Computed values

Within MACE-MPA-0 (machine-learned potential), Ti<sub>2</sub>PdNiSi<sub>2</sub> (Pmc2<sub>1</sub>, #26) is found to have a compression modulus of 158 GPa. LaYGeI<sub>2</sub> (P2/m, #10) was studied in PBE+D3(BJ), where its compression modulus equals 26 GPa. Within DFT (PBE), Hf<sub>3</sub>TiCN<sub>3</sub> (P4mm, #99) is found to have a compression modulus of 254 GPa. Within DFT (PBEsol), Si5C3Ge2 (C2) is found to have a compression modulus of 144 GPa. Y2TaNbO8 (P1) was studied in MACE-MPA-0 (machine-learned potential), where its compression modulus equals 145 GPa. Within SevenNet-l3i5+D3(BJ) (machine-learned potential), Mg8S6SeTe (Cm) is found to have a compression modulus of 55 GPa. Within MACE-MPA-0 (machine-learned potential), ordered Hf<sub>0.5</sub>Zr<sub>0.5</sub>GeO<sub>4</sub> (Cm, #8) is found to have a compression modulus of 135 GPa. Within DFT (PBEsol), CoAl2 (I4/mmm) is found to have a compression modulus of 152 GPa. Within PET-OMat-S (machine-learned potential), Ti<sub>2</sub>ZrCN<sub>2</sub> (I4mm, #107) is found to have a compression modulus of 245 GPa. Within PET-OMat-S (machine-learned potential), TiVO<sub>4</sub> (Pmc2<sub>1</sub>, #26) is found to have a compression modulus of 65 GPa. Within DFT (PBEsol), InGa<sub>2</sub>Al<sub>3</sub>P<sub>3</sub>As<sub>3</sub> (Cm, #8) is found to have a compression modulus of 75 GPa. β-Sn3N4 (P63/m) was studied in DFT (PBEsol), where its compression modulus equals 115 GPa. In experiments on Sn3N4 (Fd-3m), the bulk modulus is 158 GPa (powder, high-pressure X-ray diffraction in argon). Within PET-OMat-S (machine-learned potential), Nb<sub>6</sub>PbSi (Pm-3, #200) is found to have a compression modulus of 151 GPa. ordered Sc<sub>0.5</sub>Ga<sub>0.25</sub>Al<sub>0.25</sub>N (P4/mmm, #123) was studied in DFT (PBEsol), where its compression modulus equals 221 GPa. CoIr (P4/mmm, #123) was studied in DFT (PBEsol), where its compression modulus equals 320 GPa. LaCo<sub>2</sub>Ge (R-3m, #166) was studied in DFT-LDA, where its compression modulus equals 113 GPa.